compound  symmetry  system  functional  remark  highest phonon wavenumber at q = 0 (without LO–TO splitting) [cm-1]  experimental value
K2TeSe3  #9  -  PBEsol  without LO-TO splitting  218  -
In3GaP3As  #8  -2.4% biaxial strain in the (001) plane  PBEsol  without LO-TO splitting  365  -
MgSiO3  #72  +1.12% shear strain between [001] and [010]  PET-OMat-S (machine-learned potential)  without LO-TO splitting  1085  unstrained MgSiO3 (R-3): highest zone-centre phonon = 802 cm⁻¹ (powder, 293 K, Raman spectroscopy)
Al3PAsSb  #8  -  r2SCAN  without LO-TO splitting  417  -
8H-SiC  -  +3% uniaxial strain along [1-100], other dimensions held  r2SCAN  without LO-TO splitting  947  unstrained SiC (3-layer polytype, F-43m): highest zone-centre phonon = 795 cm⁻¹ (Raman)
HfZrS2Se2  Cm  +1% uniaxial strain along [010]  PET-MAD-S 1.6+D3(BJ) (machine-learned potential)  without LO-TO splitting  300  -
YZr2Rh3  P4/mmm  -  PET-OMat-S (machine-learned potential)  without LO-TO splitting  192  -
Ni3Cu  #123  -  HSE06  without LO-TO splitting  292  -